[r2SCAN] B3 Rh7 [P63mc], interstitial N: binding energy of an extra nitrogen atom to the host lattice = -1.53 eV, relaxation volume Ω_rel of an interstitial nitrogen atom = 11.0 Å³, net cell magnetic moment change ΔM for one added N atom = 0.00 Bohr magnetons
[r2SCAN] Cu32 Ga15 Ge1 Sc16 [Im-3m]: cell volume per atom = 14 Å3/atom
[r2SCAN] ThCr2Si2-type SrCo2Si2, (105) facet, non-spin-polarized: surface energy = 1.4 J m⁻²
[r2SCAN] Hf5 O2 [C2/c]: shear modulus μ = 96 GPa, elastic modulus = 242 GPa
[r²SCAN+DMFT at 600 K with a fixed double counting, paramagnetic] hcp Co, double counting: fixed, kelvin: 600: DMFT bandgap Eg in the PM phase = 0.0 eV; vs measured: Co (P63/mmc): band gap = 0 eV (a metal, no gap)
[r2SCAN] B3 K1 O9 Sr4 [Ama2], (110) facet: surface energy = 0.8 J m⁻²
[r2SCAN] B1 Eu1 N1 [Cmcm]: heat of formation = -1.1 eV per atom
[PBEsol] Ga1 Ni2 O4 [Fd-3m]: maximum atomic magnetic moment μ_max = 1.10 Bohr magnetons, volume magnetization μ0M = 0.00 T, absolute value of the spin polarization at EF = 0.00 %, magnetic energy difference ΔE = E_other − EFM (lowest-energy other order) = -5 meV per magnetic atom
[r2SCAN] Cr1 Se6 Ta3 [P6322]: computed VBM–CBM gap = 0.0 eV
[r2SCAN] La3In2 [Immm], (112) surface: E_vac − EF = 3.1 eV
[HSE06 (on a learned potential's structures, which DFT didn't relax again where its forces were small, with any size correction from that potential's own relaxations, and in HSE06's lattice)] pyrite-type SnO2 [Pa-3] (remark: here with no correction for the supercell's size): O vacancy migration barrier along the lowest-energy path (HSE06) = 0.65 eV
[r²SCAN, against HSE06's band edges] La3Ga5O12 [Ia-3d], Pd on Ga's site: donor level below the CBM = 2.25 eV, EA − EV = 3.39 eV, distance of the deepest charge transition level from the closer band edge = 2.25 eV
[r2SCAN] SmCuCd [P-62m]: density ρ = 8.39 g/cm^3, energy relative to the most stable decomposition products = 4 meV atom⁻¹, density of states at the Fermi level = 0.75 per eV per atom
[r2SCAN] ordered Mg0.8Cd0.2S [I-4m2]: shear modulus μ = 20 GPa, elastic modulus = 54 GPa
[r2SCAN] NiAs-type CoSb [P63/mmc]: mean E_vac for a set of vacancies = 1.30 eV
[HSE06] Ba1 Nd2 S4 [Pnma]: cell volume per atom = 28 Å3/atom
[the study of a defect (r²SCAN, along one configuration coordinate)] keatite (SiO2), Cr substitutional on Si: defect emission linewidth (FWHM) at T = 300 K = 0.90 eV, defect electron-phonon coupling strength (Huang-Rhys S) = 17.0
[r2SCAN] As2 Ni1 Zr3 [Pnma], interstitial Fe: binding energy of an extra iron atom to the host lattice = -1.59 eV, relaxation volume Ω_rel of an interstitial iron atom = 13.2 Å³, net cell magnetic moment change ΔM for one added Fe atom = 1.39 Bohr magnetons
[r2SCAN] Be1 Ga2 S4 [I-42m], (103) facet: ionization potential (IP) = 7.0 eV
[the study of adsorption in HSE06 (starting from r²SCAN's structures)] Nb3 Te4 [P63/m], (10-10) facet: Ead of H using HSE06 = -1.12 eV
[G₀W₀@r²SCAN] Cd1 Ga1 S1 Sb1 [R3m]: computed G₀W₀ quasiparticle band gap = 1.02 eV
[r²SCAN+rVV10] Au3 Rh3 Sc2 [P4mm]: heat of formation = -0.7 eV per atom
[r2SCAN] H1 N5 Sc6 [C2/m]: magnetic moment = 0.0 μ_B/atom
[r²SCAN+rVV10] Al1 Ca2 Pd3 [R-3m]: elongation of the Wulff shape = 1, Wulff shape flatness = 1.02, Wulff area fraction of the main facet family = 20 %, area-averaged γ of the equilibrium crystal shape (ECS) = 1.306 J m⁻², energy of formation of a 5 nm nanocrystal = -0.616 eV per atom, equilibrium morphology sphericity = 0.97